Compound  Symmetry  System  Method  Remark  Result  expt.
LaSrRbTeO6  F-43m  at 4.5 GPa  PBE  -  CBM effective mass 0.54 m_0  -
TaScO4  Cmmm  -  rSCAN  -  calculated electronic band gap 2.74 eV  -
Au3Ag3Ga2  P-6m2  on the lattice of Au3Ag3Sn2  PBE+D3  -  calculated electronic band gap 0.00 eV  -
Ga8Te2Se5S  P3m1  -0.5% uniaxial strain along [11-20]  HSE06@PBE  -  calculated Eg^dir 0.988 eV  -
PdK2O2  Immm  -  MACE-MPA-0 (machine-learned potential)  -  volume per atom 18.1 A^3/atom  -
Co4SiGe  P-6m2  -  PBEsol  -  ΔHf -0.31 eV/atom  -
Cd2Sn2Se3Te  P4/mmm  -  r2SCAN  -  ΔHf -0.45 eV/atom  -
Ni2CuO3  C2/m  -  PBEsol  -  net magnetization 0.06 μB/atom  -
Ga2Al2N3As  P3m1  +1.2% shear strain between [0001] and [1-100]  PBE  -  E_strain 0.333 meV/atom; tangential stress 0.642 GPa  -
HfNbCN  R3m  +3% uniaxial strain along [1-100]  LDA  -  volume per atom 11.2 A^3/atom  -
TiCrC2  R-3m  -2.4% uniaxial strain along [0001]  PBEsol  -  volume per atom 8.8 A^3/atom  -
marcasite FeTe2  -  +2% uniaxial strain along [010]  PBE  -  longest Te–neighbour distance in the first coordination sphere 2.593 Å; mean lateral strain ε_lat -0.276 %  -
ReWTa2Zr2  C2/m  -  PBE  -  density of states within about 0.2 eV of the Fermi energy 0.635 states/eV per atom  -
TiVO4  Cmmm  -  PBEsol  doubtful: it includes the strain energy of another functional's geometry  ΔHf -2.73 eV/atom  -
Bi3Eu  P4/mmm  -  PBEsol  -  B0 53 GPa  -
LaSi2  P6/mmm  -  PBEsol  -  density of states within about 0.2 eV of the Fermi energy 0.742 states/eV per atom  -
MnFe2Co8Ni  Cmm2  -3.6% biaxial strain in the (001) plane  PBE  doubtful  E_strain 23.38 meV/atom  -
scheelite-type TcKO4  I41/a  at 12 GPa  LDA  -  calculated Eg^dir 3.045 eV  -
MgO  F-43m  -  LDA  -  B0 132 GPa  MgO (phase not stated): bulk modulus = 163.9 GPa (single crystal, 173 K, from single-crystal elastic constants)
cubic TaC  -  -  LDA  -  density of states within about 0.2 eV of the Fermi energy 0.316 states/eV per atom; Fermi-surface average of vF 9.486 10⁵ m/s  -
RhCu3  Cmmm  -1.5% biaxial strain in the (001) plane  LDA  -  density of states within about 0.2 eV of the Fermi energy 0.699 states/eV per atom; Fermi-surface average of vF 3.979 10⁵ m/s  -
Hf2CaBaO6  P4/mmm  -  WC  doubtful: it includes the strain energy of another functional's geometry  ΔHf -3.39 eV/atom  -
Sn2GeSe6  P-31m  at 3 GPa  SevenNet-0+D3(BJ) (machine-learned potential)  -  minimum optical phonon frequency ω_min at the Γ point (imaginary modes negative) 32.79 1/cm  -
Al2Mg  P-3m1  on the lattice of CdAl2  PBEsol  -  Fermi-surface average of vF 11.65 10⁵ m/s  -
NiRu7  Im-3m  -  PET-OMat-S (machine-learned potential)  -  minimum optical phonon frequency ω_min at the Γ point (imaginary modes negative) -251.8 1/cm  -
AgMnSi  F-43m  -  SevenNet-l3i5 (machine-learned potential)  -  volume per atom 18.1 A^3/atom  -
Li3SbNi2O6  C2/m  C2/m order with 67% unlike pairs  LDA+U  -  maximum site-projected spin moment 1.667 Bohr magnetons  Li3SbNi2O6 (C2/m): ordered moment = 1.62 μB (for Ni, at a low temperature, by neutron diffraction, on a powder)
VNbTaC2  R3m  +1.5% uniaxial strain along [0001]  RPBE+SOC  -  calculated electronic band gap 0.00 eV  -
MoHfN2  P-6m2  -  PBE  -  ΔHf -0.87 eV/atom  -
CsCl-type AlRu  -  +2.4% uniaxial strain along [001]  PBE  -  volume per atom 13.7 A^3/atom  unstrained AlRu (Pm-3m): volume = 13.39 Å³/atom (diffraction)
ordered Si0.5Ge0.5O2  I41md  +2% uniaxial strain along [001], other dimensions held  PBEsol+D3(BJ)  -  E_strain 6.390 meV/atom; uniaxial stress σ (positive in tension) 12.09 GPa  -
IrRu  P-6m2  -  PET-OMat-S (machine-learned potential)  -  ΔHf -0.03 eV/atom  -